Computed values

crystal	space group	system	measured	functional	remark	result
ordered ZnSe0.5Te0.5	R3m	-	ZnSe0.5Te0.5 (alloy, F-43m): band gap = 2.3 eV	HSE06	-	calculated widest gap near the Fermi level 1.443 eV; calculated gap between filled and empty levels 1.443 eV
α-P3N5	C2/c	Ge substituting for P (site 1 of 2), 1 in 12	P3N5 (amorphous): optical gap = 5.1 eV (film, approximate value)	PBEsol+D3(BJ)	doubtful: the moment doesn't fit the electron count, so bands are partly filled on this k-mesh	calculated widest gap near the Fermi level 3.359 eV; calculated gap between filled and empty levels 0.000 eV
ordered Mg0.25Zn0.75S	I-42m	point defect Be_Mg, 1 in 4	Mg0.25Zn0.75S (alloy, P63mc): band gap = 3.95 eV (film, 300 K, optical transmission)	r2SCAN0	-	calculated widest gap near the Fermi level 4.717 eV; calculated gap between filled and empty levels 4.717 eV
InGaN2	P-4m2	-	In0.5Ga0.5N (alloy, wurtzite, P63mc): band gap = 1.75 eV (film, 295 K, optical absorption)	LDA	-	calculated widest gap near the Fermi level 0.314 eV; calculated gap between filled and empty levels 0.314 eV
Ga2S2Te	I41md	point defect Co_Ga, 1 in 16	-	DD-RSH-CAM	-	calculated widest gap near the Fermi level 2.441 eV; net spin moment of the cell 2 μB; largest spin moment on one atom 2.744 μB
Sr6ZrO8	Fm-3m	point defect S_O (6-fold site), 3.12% S	-	DD-RSH-CAM	-	calculated widest gap near the Fermi level 6.342 eV; calculated gap between filled and empty levels 6.342 eV
RbFeS2	C2/m	point defect Te_S (2-fold site), 1 in 20	-	GW (G0W0@r2SCAN)	-	calculated widest gap near the Fermi level 2.767 eV; calculated gap between filled and empty levels 2.767 eV
CaO4Cl2	-	ultrathin sheet	-	HISS	-	calculated widest gap near the Fermi level 5.668 eV; calculated gap between filled and empty levels 5.668 eV
SO3	P21/c	Br substituting for O (site 1 of 3), 1 in 24	-	HSE06+D3(BJ)	doubtful	calculated widest gap near the Fermi level 2.341 eV
Si2CN4	Aea2	point defect Ru_Si, 1 in 8	-	HSE06	-	calculated widest gap near the Fermi level 1.975 eV; calculated gap between filled and empty levels 1.975 eV
ramsdellite TiO2	-	point defect Ge_Ti, 1 in 8	undoped TiO2 (phase not stated): band gap = 3.2 eV (bulk)	DD-RSH-CAM	-	calculated widest gap near the Fermi level 5.268 eV; calculated gap between filled and empty levels 5.268 eV
TiN3Cl3	P-1	I substituting for Cl (site 2 of 3), 1 in 12	-	LDA	-	calculated widest gap near the Fermi level 1.673 eV; calculated gap between filled and empty levels 1.673 eV